First-principles data

Calculations on Gd<sub>2</sub>Ge<sub>2</sub>O<sub>7</sub> (P1) with r2SCAN yield an average volume per atom of 13.0 Å^3/atom. Experiment gives it a volume of 13.02 Å³/atom (diffraction).

With G₀W₀@r2SCAN, we obtain for CsCl-type SrO a quasi-particle gap from single-shot GW of 5.06 eV. Experimentally, SrO (NaCl type, Fm-3m) has a band gap of 6.0 eV (approximate).

Calculations on the mercury germanide Hg<sub>3</sub>Ge<sub>23</sub> (Pm-3n) with r2SCAN yield an enthalpy of formation of 0.04 eV/atom.

Calculations on the neutral iron vacancy (V<sub>Fe</sub>) in strontium iron germanide SrFe<sub>2</sub>Ge<sub>2</sub> (C2/m) with r2SCAN yield a total magnetic moment change ΔM upon vacancy formation of 2.55 Bohr magnetons.